How well do first-principles methods describe Mg2P2Se6 (R-3)?

### Volume
| source | value | notes |
|---|---|---|
| HSE06+D3 | 22.43 Å³/atom | calculated |
| SevenNet-0+D3(BJ) (machine-learned potential) | 22.73 Å³/atom | calculated |
| PET-OMat-S+D3(BJ) (machine-learned potential) | 23.16 Å³/atom | calculated |
| HSEsol | 24.25 Å³/atom | calculated |
| MACE-MPA-0+D3(BJ) (machine-learned potential) | 23.9 Å³/atom | calculated |
| GGA-PBE | 27.95 Å³/atom | calculated |
| rev-vdW-DF2 | 23.83 Å³/atom | calculated |
| rVV10 | 24.42 Å³/atom | calculated |
| r2SCAN+rVV10 | 23.88 Å³/atom | calculated |
| vdW-DF-cx | 23.55 Å³/atom | calculated |
| HSE | 26.93 Å³/atom | calculated |
| r²SCAN | 25.13 Å³/atom | calculated |
| r2SCAN+D3(BJ) | 23.7 Å³/atom | calculated |
| DFT-LDA | 22.41 Å³/atom | calculated |
| expt. | 23.91 Å³/atom | diffraction |

### Lattice constant a
| source | value | notes |
|---|---|---|
| r2SCAN+D3(BJ) | 6.373 Å | calculated |
| HSE06+D3 | 6.372 Å | calculated |
| expt. | 6.404 Å | diffraction |
| expt. | 6.392 Å | 295 K, powder X-ray diffraction |

### Lattice constant c
| source | value | notes |
|---|---|---|
| r2SCAN+D3(BJ) | 20.15 Å | calculated |
| HSE06+D3 | 20.64 Å | calculated |
| expt. | 20.194 Å | single crystal, single-crystal X-ray diffraction |
| expt. | 20.146 Å | 295 K, powder X-ray diffraction |